Calculated properties

Calculations on BeHg₅Se₄Te₂ (P3m1) with PET-OMAD-S (machine-learned potential) (remark: without LO-TO splitting) yield a highest zone-center phonon of 459 cm-1.
Calculations on TaVCSe₂ (P3m1) (constrained to the TaNbCSe₂ lattice) with r2SCAN+D3(BJ) (remark: without LO-TO splitting) yield a highest zone-center phonon of 534 cm-1.
Experiment gives Si0.5Ge0.5 (diamond-type random alloy, Fd-3m) a highest zone-centre phonon of 490 cm⁻¹ (film, 300 K, Raman scattering). Calculations on SiGe (Fmmm) (at 2 GPa) with r²SCAN (remark: without LO-TO splitting) yield a highest zone-center phonon of 512 cm-1.
Calculations on Rb₂Au₆Se₃S (Cm) with PET-MAD-S 1.6 (machine-learned potential) (remark: without LO-TO splitting) yield a highest zone-center phonon of 327 cm-1.
Calculations on Fr₂RbH₃ (I4/mmm) (-1% equibiaxial strain in (100)) with GGA-PBEsol (remark: without LO-TO splitting) yield a highest zone-center phonon of 647 cm-1.
Calculations on LuY₂N₃ (Imm2) with SevenNet-0+D3(BJ) (machine-learned potential) (remark: without LO-TO splitting) yield a highest zone-center phonon of 574 cm-1.
With SevenNet-0 (machine-learned potential), we obtain for HfZr₃Pd₂ (P4mm) (under an applied pressure of 4 GPa) (remark: without LO-TO splitting) a highest zone-center phonon of 209 cm-1.
Calculations on Al₄NP₂Sb (P4̄m2) (+0.8% equibiaxial strain in (110)) with r²SCAN (remark: without LO-TO splitting) yield a highest zone-center phonon of 498 cm-1.